According to r2SCANh, cubic Mg₂Si (under uniaxial strain of +1.2% in the [001] direction) has a cell volume per atom of 21.2 Å³/atom. In experiments on unstrained Mg2Si (Fm-3m), the volume is 21.22 Å³/atom (diffraction).
At the AM05+SOC level, B2 AuMg [Pm-3m] (+2.25% biaxial strain in the (001) plane) shows a cell volume per atom of 17.4 Å³/atom. As measured, unstrained AuMg (Pm-3m) has a volume of 17.31 Å³/atom (diffraction).
According to hybrid DFT (HSE06), Ba₃MgC₄N₈ [R-3m] has a cell volume per atom of 17.5 Å³/atom.
At the DFT-PBEsol level, intermetallic AuCuIn₄ [P4/mmm] shows a cell volume per atom of 21.9 Å³/atom.
According to PET-OMAD-S+D3(BJ) (machine-learned potential), the gold gallium aluminum selenide Au₂GaAlSe₄ [I-42m] has a cell volume per atom of 23.4 Å³/atom.
According to DFT (r2SCAN), intermetallic ReRh₂Al₃ [P4/mmm] has a cell volume per atom of 13.5 Å³/atom.
At the DFT-PBEsol level, intermetallic Y₃LuCo₄ [Cm] shows a cell volume per atom of 18.9 Å³/atom.
According to DFT-PBEsol, MgY2 [P4/mmm] has a cell volume per atom of 28.1 Å³/atom.
At the DFT-PBEsol level, SrCaNBr [R3m] shows a cell volume per atom of 21.8 Å³/atom.
According to GFN1-xTB (tight binding), Nb [Fddd] (remark: doubtful: it relaxed to a cell whose proportions differ from the given one's by over 8%) has a cell volume per atom of 19.7 Å³/atom. In the lab, Nb (Im-3m) shows a volume of 18.56 Å³/atom (diffraction).
At the PET-OMat-S+D3(BJ) (machine-learned potential) level, Ca₂SSe [P4/mmm] (+1.5% biaxial strain parallel to (001)) shows a cell volume per atom of 24.5 Å³/atom.
According to r2SCAN+SOC, intermetallic La₂Ru₄ZnSn₃ [P-4m2] has a cell volume per atom of 21.3 Å³/atom.